Calculated properties

* (001)-oriented monoclinic GeSiO<sub>4</sub> surface in P2<sub>1</sub>/c, No. 14, 7.1 Å thick layer: RPBE theoretical smallest direct gap 3.115 eV
* Cd3Hg3S3TeSe2 in P31m: PBE volume 29.2 Å³ per atom
* lautite (CuAsS), (010) surface plane, 3.8 Å thick layer: LDA (remark: doubtful: it includes the strain energy of another functional's geometry) surface energy 0.63 J/m²
* Ti3InO6 in R3: r2SCAN net magnetic moment 0.30 μB per atom
* In<sub>6</sub>Te<sub>3</sub>Se<sub>2</sub>S, sheet: HSE06@PBE (remark: doubtful) ionization potential 5.99 eV
* tetragonal Fe<sub>2</sub>SSe in P4mm, No. 99, sheet, 2 monolayers: LDA (remark: doubtful) work function 5.06 eV
* (11-20)-oriented ilmenite NaSbO<sub>3</sub> surface in R-3, No. 148, 5.3 Å thick layer: LDA (remark: doubtful: the cells may differ in a second way, such as a distortion that only some of them made, so their differences needn't come from the stated change) ionization potential 6.83 eV
* NbSi2 in P3212, neutral O interstitial, 27-atom cell: PBEsol density of states within about 0.4 eV of the Fermi level 0.295 states/eV per atom
* monoclinic Pt<sub>2</sub>GeSi in P2<sub>1</sub>/m, No. 11: SevenNet-0 (machine-learned potential) volume 16.3 Å³ per atom
* α-cristobalite SiO2 in P41212, (001) surface, 5.2 Å film: LDA theoretical smallest direct gap 3.435 eV [measured: bulk SiO2 (P42/mnm): optical gap 8.75 eV (single crystal, 290 K, optical absorption threshold)]
* (11-20)-oriented rhombohedral Ga<sub>2</sub>Al<sub>3</sub>P<sub>4</sub>As surface in R3m, No. 160, 7.8 Å thick layer: PBEsol mean distance to the nearest neighbour 2.344 Å, distance between the film's outermost nuclei 6.595 Å, shortest distance between two atoms 2.318 Å
* tetragonal AlSc<sub>4</sub>N<sub>5</sub> in I4/m, No. 87: PBEsol theoretical band gap 0.19 eV
* trigonal GeTiO<sub>4</sub> in P312, No. 149: PBEsol theoretical band gap 3.95 eV
* (11-20)-oriented rhombohedral RbLuOS surface in R3m, No. 160, 3.7 Å thick layer: r2SCAN electron affinity 1.69 eV
* VNi<sub>2</sub>, (001) film, approximately 8 Å thick, with Pt on the outermost Ni sites: LDA density of states within about 0.2 eV of the Fermi level 1.073 states/eV per atom
* alpha-TiCl<sub>3</sub>: r2SCAN+D3(BJ) (remark: doubtful: the run may have ended in a false, metastable or unconverged electronic or spin state) volume 22.4 Å³ per atom [measured: volume 24.04 Å³/atom (diffraction)]
* monoclinic W<sub>2</sub>MoGeSi<sub>5</sub> in Cm, No. 8: PBEsol density of states within about 0.2 eV of the Fermi level 0.099 states/eV per atom
* orthorhombic ZrNbN<sub>2</sub> in Pmma, No. 51, neutral carbon interstitial defect (C<sub>i</sub>), 32-atom supercell, elemental reference states: PBE (remark: doubtful: it includes the strain energy of another functional's geometry) formation energy 5.26 eV
* AlN, oxygen substitutional on nitrogen (O<sub>N</sub>), site fraction 1/24: PBE lattice constant a 3.137 Å, lattice constant c 5.041 Å, mean distance from the doped site to its 4 nearest neighbours 1.971 Å, change in volume per atom 0.865 %
* (001)-oriented monoclinic Al<sub>2</sub>Si<sub>2</sub>O<sub>7</sub> surface in C2/c, No. 15, 4.4 Å thick layer: PBEsol electron affinity 2.50 eV
* (11-20)-oriented rhombohedral BaHfN<sub>2</sub> surface in R3m, No. 160, 5.5 Å thick layer: PET-OMat-S (machine-learned potential) surface energy 0.78 J/m²
* monoclinic In<sub>5</sub>P<sub>3</sub>As<sub>2</sub> in Cm, No. 8: PET-MAD-S 1.6 (machine-learned potential) bulk modulus 61 GPa
* Sn<sub>3</sub>SSe<sub>5</sub>, sheet: PBEsol (remark: doubtful) ionization potential 5.96 eV
* Co3Si2 in P-6m2, (11-20) surface, 3.8 Å film: r2SCAN+rVV10 density of states within about 0.2 eV of the Fermi level 0.854 states/eV per atom, spin polarisation near the Fermi level -28.38 %, largest spin moment on one atom 1.381 μB
* (110)-oriented orthorhombic ZrSSe surface in Imma, No. 74, 10.7 Å thick layer: r2SCAN mean distance to the nearest neighbour 2.525 Å, distance between the film's outermost nuclei 8.765 Å, shortest distance between two atoms 2.433 Å
* (001)-oriented monoclinic Ir<sub>2</sub>Al<sub>9</sub> surface in P2<sub>1</sub>/c, No. 14, 4.4 Å thick layer: PBE mean distance to the nearest neighbour 2.458 Å, distance between the film's outermost nuclei 4.061 Å, shortest distance between two atoms 2.401 Å
* orthorhombic PtGe: PET-OMat-S (machine-learned potential) volume 16.8 Å³ per atom [measured: volume 16.14 Å³/atom (diffraction)]
* YSc3AlN5 in Imm2: PBE mean distance from Al to its 6 nearest neighbours 2.188 Å
* (010)-oriented monoclinic Hf<sub>4</sub>ZnSn surface in C2/m, No. 12, 5.4 Å thick layer: PBEsol theoretical band gap 0.00 eV
* (001)-oriented B20 MnSi surface in P2<sub>1</sub>3, No. 198, 9.0 Å thick layer: PBEsol net magnetic moment 0.78 μB per atom
* Hf3Ti2N5 in R-3m, neutral Hf vacancy (site 1 of 2), 40-atom cell: r2SCAN+SOC density of states within about 0.4 eV of the Fermi level 0.336 states/eV per atom
* cubic B<sub>4</sub>AsN<sub>3</sub> in P-43m, No. 215: PET-OMAD-S+D3(BJ) (machine-learned potential) transverse speed of sound in a polycrystal 7.001 km/s, elastic Debye temperature 1169 K